When L12 FePd3 (at 7.5 GPa) is calculated with MEAM (force field), the volume is 13.7 Å³ per atom. When rutile HfO2 is calculated with SevenNet-0 (machine-learned potential), the volume is 12.7 Å³ per atom. In the lab, HfO2 (P21/c) shows a volume of 11.53 Å³/atom (diffraction). We ran Hartree-Fock on orthorhombic Al2 Ga2 N3 P1 (Cmm2) and found that its volume is 13.1 Å³ per atom. When tetragonal Be2 Cd2 Mg1 Te5 (I-4m2) is calculated with r2SCAN+SOC, the volume is 29.5 Å³ per atom. When rhombohedral S6 Sb1 Sc1 Zn2 (R3) is calculated with r2SCAN+rVV10, the volume is 19.8 Å³ per atom. We ran HSE06+D3(BJ) on monoclinic Br4 O4 Ti1 Zr1 (C2) and found that its volume is 21.4 Å³ per atom. When orthorhombic C3 Nb2 Ta1 (Immm) is calculated with SOGGA, the volume is 10.9 Å³ per atom. When rhombohedral Hf1 Pt2 S6 (R-3) is calculated with r2SCAN+D3(BJ)-ATM, the volume is 20.7 Å³ per atom. When Co2In2Ge (P-3m1) is calculated with HSE06 hybrid DFT, the volume is 15.7 Å³ per atom. We ran PET-OMat-S (machine-learned potential) on half-Heusler ScPdBi and found that its volume is 23.1 Å³ per atom. We ran SevenNet-l3i5 (machine-learned potential) on trigonal Bi1 La1 O6 Zr1 (P312) and found that its volume is 15.7 Å³ per atom. When Ti2As2TeSe (Imm2) is calculated with BEEF-vdW, the volume is 19.6 Å³ per atom. When monoclinic Cd1 Mg1 S2 Te2 Zn2 (P2) is calculated with r2SCAN meta-GGA, the volume is 26.2 Å³ per atom. We ran DFT (PBEsol) on orthorhombic C1 Ge3 Pb1 Si3 (Amm2) (+0.75% biaxial strain in the (010) plane) and found that its volume is 18.9 Å³ per atom. When rhombohedral Cd1 Te2 Zn1 (R3m) is calculated with HISS, the volume is 31.6 Å³ per atom. We ran HSE06 hybrid DFT on trigonal C3 Mo1 Si2 (P3m1) and found that its volume is 11.1 Å³ per atom. We ran DFT-LDA on monoclinic In2 Pb1 (C2/m) and found that its volume is 26.2 Å³ per atom. When Ag2ZnSiO4 (Pc) (-3% biaxial strain in the (001) plane) is calculated with r2SCAN meta-GGA, the volume is 12.7 Å³ per atom. Experimentally, unstrained Ag2ZnSiO4 (Pc) has a volume of 12.98 Å³/atom (diffraction). When trigonal S6 Sn1 Ta1 Zr1 (P3m1) (at 2 GPa) is calculated with rVV10, the volume is 21.1 Å³ per atom. We ran r2SCAN+D3(BJ) on CoAsO4 (C2/m) (at 6 GPa) and found that its volume is 9.4 Å³ per atom. We ran r2SCAN meta-GGA on tetragonal As4 Cd1 Mg1 Sn2 (I-4) and found that its volume is 28.0 Å³ per atom. When CsAgO2 (C2/c) is calculated with r2SCAN+D3(BJ), the volume is 24.0 Å³ per atom. When orthorhombic Br3 Cl1 Cs2 F2 Se1 (Fmm2) is calculated with rMS-RPBEl, the volume is 39.2 Å³ per atom. We ran r2SCAN meta-GGA on tetragonal Ag1 Cs2 I1 (P4/mmm) and found that its volume is 47.1 Å³ per atom. When tetragonal Au1 Ba1 Ga1 Zn2 (I4mm) is calculated with r2SCAN+rVV10+SOC, the volume is 21.7 Å³ per atom. We ran HSE06 hybrid DFT on rhombohedral Mg1 Sc2 Se1 (R-3m) and found that its volume is 22.9 Å³ per atom. When tetragonal Hf1 Mo2 Zr1 (P4/mmm) is calculated with TPSS, the volume is 18.2 Å³ per atom. When hexagonal Fe1 Ga2 Si1 (P63/mmc) is calculated with PET-OMat-S (machine-learned potential), the volume is 13.9 Å³ per atom. When trigonal K1 S2 Y1 (P-3m1) is calculated with DFT (PBEsol), the volume is 25.5 Å³ per atom. As measured, K1 S2 Y1 (R-3m) has a volume of 25.54 Å³/atom (293 K, diffraction). When monoclinic Ga3 P2 Sb1 (Cm) is calculated with r2SCAN+SOC, the volume is 22.9 Å³ per atom. We ran DFT-LDA on rhombohedral As2 In5 Sb3 (R3m) and found that its volume is 31.3 Å³ per atom. When tetragonal H2 La1 O2 Y1 (P-4m2) (2 + 2 superlattice) is calculated with SG4, the volume is 13.3 Å³ per atom.